{"formula": "Br4KRb2Tl", "sg": "P2/m", "xc": "GGA-PBEsol", "remark": "without LO-TO splitting", "highest zone-center phonon frequency [cm-1]": 117}
{"formula": "I2Li4O", "sg": "I4/mmm", "xc": "GGA-PBEsol", "bulk modulus [GPa]": 24}
{"formula": "In2LaYZn2", "sg": "P-3m1", "xc": "GGA-PBEsol", "lowest optical phonon at the zone centre (negative if imaginary) [cm⁻¹]": -66.43}
{"formula": "ordered Mg0.5Hg0.5Te", "sg": "Cm", "xc": "HSE06 hybrid DFT", "highest zone-centre vibration of the computed cell [cm⁻¹]": 256.4}
{"formula": "In2GaNSb2", "sg": "P3m1", "case": "+3% biaxial strain in the (11-20) plane", "xc": "r2SCAN meta-GGA", "strain normal to the (11-20) plane [%]": -2.644}
{"formula": "ordered Mg0.8Zn0.2S", "sg": "I-4m2", "case": "keeping the Mg4ZnSe5 lattice", "xc": "GGA-PBEsol", "theoretical smallest direct gap [eV]": 2.287}
{"formula": "HgPdSc4", "sg": "P4/mmm", "xc": "SevenNet-l3i5 (machine-learned potential)", "bulk modulus [GPa]": 64}
{"formula": "HfN2Zn2Zr3", "sg": "Cm", "xc": "HSE06 hybrid DFT", "volume [Å³/atom]": 16.0}
{"formula": "TiSiC2", "sg": "P63mc", "xc": "PET-OMAD-S+D3(BJ) (machine-learned potential)", "bulk modulus [GPa]": 187}
{"formula": "CuNiRuTa", "sg": "Pmmm", "case": "keeping the TaRuPtCu lattice", "xc": "r2SCAN meta-GGA", "net magnetic moment [μB/atom]": 0.00}
{"formula": "C4CdHgN4S4", "sg": "I-4", "case": "+3% [100] uniaxial strain, lateral dimensions fixed", "xc": "GGA-PBEsol", "remark": "without LO-TO splitting", "highest zone-center phonon frequency [cm-1]": 2161, "experiment": "unstrained C4CdHgN4S4 (I-4): highest zone-centre phonon 2120 cm⁻¹ (FTIR absorption)"}
{"formula": "Mo2PtRh", "sg": "I4/mmm", "xc": "HSE06 hybrid DFT", "remark": "without LO-TO splitting", "highest zone-center phonon frequency [cm-1]": 230}
{"formula": "AlCu7", "sg": "P-6m2", "xc": "r2SCAN meta-GGA", "phonon-limited resistivity at 300 K [μΩ cm]": 3.7}
{"formula": "MgHg2ZnTe4", "sg": "I-42m", "xc": "HSE06 hybrid DFT", "highest zone-centre vibration of the computed cell [cm⁻¹]": 242.8}
{"formula": "hexagonal Ni3Sn", "xc": "PBEsol+DMFT", "largest lasting moment of a d shell in the paramagnet [μB]": 0.084, "largest instantaneous moment of a d shell [μB]": 0.984, "mass enhancement of the quasiparticles": 1.510}
{"formula": "Li2S3Si", "sg": "Cmc21", "case": "under an applied pressure of 8 GPa", "xc": "DSH", "theoretical smallest direct gap [eV]": 5.221}